GaIn6P7 (R3m), -2.4% biaxial strain in the (0001) plane by GGA-PBEsol => unit-cell edge length a 4.016 Å, unit-cell parameter c 71.63 Å, ρ 4.858 g/cm³, mean distance to the closest neighbouring atom 2.474 Å, shortest center-to-vertex distance in the In coordination polyhedron 2.498 Å, d_max from In to its first coordination shell 2.545 Å
CsCu₃O₂ (P-3m1) by GGA-PBE => unit-cell edge length a 5.213 Å, ρ 4.373 g/cm³, mean distance to the closest neighbouring atom 2.133 Å [observed: a = 5.25, c = 5.442 Å (diffraction)]
Sb₄ScY (Amm2) by GGA-PBE => unit-cell edge length a 4.393 Å, b 4.314 Å, unit-cell parameter c 16.52 Å, ρ 6.587 g/cm³, mean distance to the closest neighbouring atom 3.117 Å, shortest center-to-vertex distance in the Sc coordination polyhedron 3.131 Å
GaIn₂Sb₃ (P3m1) by GGA-PBE => unit-cell edge length a 4.600 Å, unit-cell parameter c 11.25 Å, ρ 5.352 g/cm³, mean distance to the closest neighbouring atom 2.783 Å
HfO₈TiZr₂ (P2), under an applied pressure of 6 GPa by GGA-PBEsol => unit-cell edge length a 5.525 Å, b 5.535 Å, unit-cell parameter c 5.778 Å, ρ 5.725 g/cm³, mean distance to the closest neighbouring atom 1.984 Å, shortest center-to-vertex distance in the O coordination polyhedron 1.934 Å
GeSi₅ (P3m1), under an applied pressure of 3 GPa by GGA-PBEsol => unit-cell edge length a 3.836 Å, unit-cell parameter c 9.382 Å, ρ 2.960 g/cm³, mean distance to the closest neighbouring atom 2.337 Å, shortest center-to-vertex distance in the Ge coordination polyhedron 2.361 Å, d_max from Ge to its first coordination shell 2.381 Å
GaAlO3 (R3) by GGA-PBE => unit-cell edge length a 4.995 Å, unit-cell parameter c 13.64 Å, ρ 4.889 g/cm³, mean distance to the closest neighbouring atom 1.898 Å, shortest center-to-vertex distance in the O coordination polyhedron 1.865 Å, d_max from O to its first coordination shell 2.214 Å
GeS₂Sb₂Te₂ (R3m) by rVV10 => unit-cell edge length a 4.140 Å, unit-cell parameter c 40.03 Å, ρ 5.328 g/cm³, mean distance to the closest neighbouring atom 2.867 Å, shortest center-to-vertex distance in the Sb coordination polyhedron 2.921 Å, d_max from Sb to its first coordination shell 3.021 Å
Ga₅La₃MnO₁₄ (P321) by PBE+U => unit-cell edge length a 8.288 Å, unit-cell parameter c 5.143 Å
O₆Pb₂TiZr (Pmm2), +1.5% isotropic strain within the (010) plane by GGA-PBEsol => unit-cell edge length a 4.068 Å, b 7.851 Å, unit-cell parameter c 4.338 Å, ρ 7.784 g/cm³, mean distance to the closest neighbouring atom 2.031 Å, shortest center-to-vertex distance in the Pb coordination polyhedron 2.456 Å
PbReSe₄ (P3m1), under an applied pressure of 1.5 GPa by rev-vdW-DF2 => unit-cell edge length a 3.682 Å, unit-cell parameter c 11.68 Å, ρ 8.588 g/cm³, mean distance to the closest neighbouring atom 2.686 Å, mean distance between the lead site and the 6 closest atoms 2.814 Å
Ga₂Se₃ (P6₁22), under an applied pressure of 3 GPa by GGA-PBEsol => unit-cell edge length a 6.549 Å, unit-cell parameter c 18.42 Å, ρ 5.479 g/cm³, mean distance to the closest neighbouring atom 2.368 Å, shortest center-to-vertex distance in the Se coordination polyhedron 2.343 Å, d_max from Se to its first coordination shell 2.474 Å
HfZr2Ti2N5 (R-3m), -2.4% biaxial strain in the (0001) plane by GGA-PBEsol => unit-cell edge length a 3.053 Å, unit-cell parameter c 38.76 Å, ρ 8.384 g/cm³, mean distance to the closest neighbouring atom 2.164 Å, shortest center-to-vertex distance in the Hf coordination polyhedron 2.201 Å, d_max from Hf to its first coordination shell 2.201 Å
Cr₂F₂O₃Rb₂ (Cm) by PBE+U => unit-cell edge length a 11.90 Å, b 8.486 Å, unit-cell parameter c 7.029 Å, β (conventional cell) 95.20 °
AuAlTeSe (Pmm2), at 8 GPa by PBE+D3(BJ) => unit-cell edge length a 3.973 Å, b 3.983 Å, unit-cell parameter c 5.198 Å, ρ 8.690 g/cm³, mean distance to the closest neighbouring atom 2.611 Å, shortest center-to-vertex distance in the Te coordination polyhedron 2.695 Å
GeSc₂SeTe₃ (Imm2), -1.2% isotropic strain within the (001) plane by GGA-PBE => unit-cell edge length a 5.742 Å, b 5.820 Å, unit-cell parameter c 11.58 Å, ρ 5.356 g/cm³, mean distance to the closest neighbouring atom 2.772 Å, shortest center-to-vertex distance in the Se coordination polyhedron 2.565 Å
Ba₂O₉SrTi₃ (Cmmm), under an applied pressure of 4 GPa by r²SCAN => unit-cell edge length a 5.579 Å, b 16.72 Å, unit-cell parameter c 3.941 Å, ρ 5.870 g/cm³, mean distance to the closest neighbouring atom 2.128 Å, shortest center-to-vertex distance in the Ti coordination polyhedron 1.958 Å
B₂FeNi₃ (Fmm2), +1.5% isotropic strain within the (100) plane by GGA-PBE => unit-cell edge length a 4.163 Å, b 7.232 Å, unit-cell parameter c 7.176 Å, ρ 7.795 g/cm³, mean distance to the closest neighbouring atom 2.136 Å, shortest center-to-vertex distance in the B coordination polyhedron 2.082 Å
cubic NbO₃Sr by GGA-PBEsol => unit-cell edge length a 4.018 Å, ρ 5.850 g/cm³, mean distance to the closest neighbouring atom 2.175 Å, shortest center-to-vertex distance in the Sr coordination polyhedron 2.841 Å, d_max from Sr to its first coordination shell 2.841 Å [observed: a = 4.023 Å (cubic perovskite)]
Ga₄N₆ScY (Cm), -1.2% isotropic strain within the (001) plane by GGA-PBE => unit-cell edge length a 5.790 Å, b 10.05 Å, unit-cell parameter c 5.331 Å, ρ 5.317 g/cm³, mean distance to the closest neighbouring atom 1.995 Å, shortest center-to-vertex distance in the Y coordination polyhedron 2.236 Å
Si3C (R3m) by GGA-PBE => unit-cell edge length a 3.407 Å, unit-cell parameter c 17.71 Å, ρ 2.694 g/cm³, mean distance to the closest neighbouring atom 2.031 Å, shortest center-to-vertex distance in the Si coordination polyhedron 1.919 Å, d_max from Si to its first coordination shell 2.351 Å
C₄HfNbTa₂ (I4/mmm) by GGA-PBEsol => unit-cell edge length a 4.479 Å, unit-cell parameter c 8.955 Å, ρ 12.60 g/cm³, mean distance to the closest neighbouring atom 2.239 Å, shortest center-to-vertex distance in the C coordination polyhedron 2.238 Å, d_max from C to its first coordination shell 2.240 Å
Bi₂Th (P4/nmm) by r²SCAN => unit-cell edge length a 4.542 Å, unit-cell parameter c 9.374 Å, ρ 11.16 g/cm³, mean distance to the closest neighbouring atom 3.278 Å, shortest center-to-vertex distance in the Th coordination polyhedron 3.311 Å, d_max from Th to its first coordination shell 3.458 Å [observed: a = 4.492, c = 9.298 Å (diffraction)]
FeMnNi₉Pt (P3m1), -0.8% isotropic strain within the (0001) plane by GGA-PBEsol => unit-cell edge length a 4.964 Å, unit-cell parameter c 6.160 Å, ρ 10.54 g/cm³, mean distance to the closest neighbouring atom 2.458 Å, shortest center-to-vertex distance in the Ni coordination polyhedron 2.438 Å, d_max from Ni to its first coordination shell 2.545 Å